First-principles data

Q: What does DFT (PBEsol) give for monoclinic BaSrCa3O5 (#8)?
A: The G_VRH is 57.98 GPa, the modulus of elasticity (Hill average) is 144.9 GPa, the highest zone-center phonon frequency of the computed cell is 460.0 cm⁻¹, the mixing enthalpy with respect to C2/m BaSr4O5 and C2/m BaCa4O5 is 10.68 meV per atom, the Hill-averaged Poisson ratio is 0.249 and the polycrystalline longitudinal sound velocity is 6.197 km/s.

Task: estimate the DFT (PBEsol) result for hexagonal InLuZn (#189).
Answer: G_VRH 50.48 GPa, modulus of elasticity (Hill average) 124.9 GPa, elastic tensor component C11 144.3 GPa, elastic tensor component C12 40.35 GPa, elastic tensor component C13 57.21 GPa and elastic tensor component C33 115.1 GPa

Task: estimate the MACE-MPA-0 (machine-learned potential) result for Ta3N2S (P63/mmc).
Answer: G_VRH 84.30 GPa, modulus of elasticity (Hill average) 232.3 GPa, elastic tensor component C11 372.7 GPa, elastic tensor component C12 258.4 GPa, elastic tensor component C13 285.1 GPa and elastic tensor component C33 482.1 GPa

Task: estimate the MACE-MPA-0 (machine-learned potential) result for trigonal Sb3AlN3P (#156) (remark: doubtful: it relaxed to a cell whose proportions differ from the given one's by over 8%).
Answer: G_VRH 11.00 GPa, modulus of elasticity (Hill average) 29.40 GPa, elastic tensor component C11 93.34 GPa, elastic tensor component C12 44.49 GPa, elastic tensor component C13 12.94 GPa and elastic tensor component C33 22.15 GPa

Task: estimate the PET-OMat-S (machine-learned potential) result for monoclinic Ca2CrSbO6 (#12).
Answer: G_VRH 79.48 GPa, modulus of elasticity (Hill average) 203.4 GPa, Hill-averaged Poisson ratio 0.280, polycrystalline longitudinal sound velocity 7.334 km/s, transverse acoustic velocity vT in polycrystalline form 4.057 km/s and θD from elastic constants 587.3 K

Q: What does PET-OMAD-S (machine-learned potential) give for rock-salt lead selenide?
A: The G_VRH is 21.63 GPa, the modulus of elasticity (Hill average) is 56.37 GPa, the elastic tensor component C11 is 123.6 GPa, the elastic tensor component C12 is 9.79 GPa, the elastic tensor component C44 is 9.78 GPa and the Hill-averaged Poisson ratio is 0.303.
In experiments on it, the shear modulus is 25.9 GPa (clausthalite), the Young's modulus is 64.8 GPa, the C11 is 124 GPa (300 K), the C12 is 19 GPa (cubic), the C44 is 15.9 GPa (300 K) and the Poisson's ratio is 0.291 (isotropic average of measured elastic constants).

Task: estimate the MACE-MPA-0 (machine-learned potential) result for tetragonal AgCaAsS4 (#82).
Answer: G_VRH 5.39 GPa, modulus of elasticity (Hill average) 14.91 GPa, elastic tensor component C11 41.62 GPa, elastic tensor component C12 26.28 GPa, elastic tensor component C13 17.26 GPa and elastic tensor component C33 18.04 GPa

Q: What does SevenNet-0 (machine-learned potential) give for tetragonal ZnAlBTe4 (#82)?
A: The G_VRH is 12.74 GPa, the modulus of elasticity (Hill average) is 33.69 GPa, the elastic tensor component C11 is 43.47 GPa, the elastic tensor component C12 is 22.65 GPa, the elastic tensor component C13 is 27.00 GPa and the elastic tensor component C33 is 44.14 GPa.

Q: What does DFT (PBEsol) give for rhombohedral ZnGeIn4O8 (#160)?
A: The G_VRH is 45.92 GPa, the modulus of elasticity (Hill average) is 123.8 GPa, the elastic tensor component C11 is 225.8 GPa, the elastic tensor component C12 is 118.5 GPa, the elastic tensor component C13 is 100.1 GPa and the elastic tensor component C33 is 159.8 GPa.

Task: estimate the DFT (PBEsol) result for CsRbSeF6 (P3m1).
Answer: G_VRH 9.40 GPa, modulus of elasticity (Hill average) 24.43 GPa, Hill-averaged Poisson ratio 0.300, polycrystalline longitudinal sound velocity 2.787 km/s and transverse acoustic velocity vT in polycrystalline form 1.489 km/s

Q: What does PET-OMat-S (machine-learned potential) give for hexagonal sodium zinc antimonide (#186)?
A: The G_VRH is 25.38 GPa, the modulus of elasticity (Hill average) is 63.23 GPa, the elastic tensor component C11 is 77.54 GPa, the elastic tensor component C12 is 32.15 GPa, the elastic tensor component C13 is 23.83 GPa and the elastic tensor component C33 is 62.26 GPa.

Task: estimate the DFT (PBEsol) result for cubic VInF3 (#221).
Answer: G_VRH 12.84 GPa, modulus of elasticity (Hill average) 36.62 GPa, maximum local spin moment 2.303 μ_B and Hill-averaged Poisson ratio 0.426

Task: estimate the DFT (PBEsol) result for SrGa2Ge2O8 (P-3).
Answer: G_VRH 29.68 GPa, modulus of elasticity (Hill average) 79.93 GPa, elastic tensor component C11 142.1 GPa, elastic tensor component C12 79.05 GPa, elastic tensor component C13 56.25 GPa and elastic tensor component C33 122.0 GPa

Q: What does PBEsol+SOC give for tetragonal BaRaSe2 (#123) (superlattice with 1/1 periodicity)?
A: The G_VRH is 21.21 GPa, the modulus of elasticity (Hill average) is 53.85 GPa, the Hill-averaged Poisson ratio is 0.269, the polycrystalline longitudinal sound velocity is 3.380 km/s, the transverse acoustic velocity vT in polycrystalline form is 1.899 km/s and the θD from elastic constants is 189.2 K.

Q: What does DFT (r2SCAN) give for orthorhombic Fr3CsBr4Cl4 (#38)?
A: The G_VRH is 4.65 GPa, the modulus of elasticity (Hill average) is 11.94 GPa, the highest zone-center phonon frequency of the computed cell is 235.7 cm⁻¹, the mixing enthalpy with respect to C2/m FrBrCl and C2/m CsBrCl is 0.605 meV per atom, the Hill-averaged Poisson ratio is 0.283 and the polycrystalline longitudinal sound velocity is 1.956 km/s.

Task: estimate the PET-OMat-S (machine-learned potential) result for monoclinic ScInZr4N6 (#12).
Answer: G_VRH 127.4 GPa, modulus of elasticity (Hill average) 318.6 GPa, highest zone-center phonon frequency of the computed cell 550.1 cm⁻¹, mixing enthalpy with respect to P-3m1 ScZr2N3 and P-3m1 InZr2N3 16.11 meV per atom, Hill-averaged Poisson ratio 0.251 and polycrystalline longitudinal sound velocity 7.444 km/s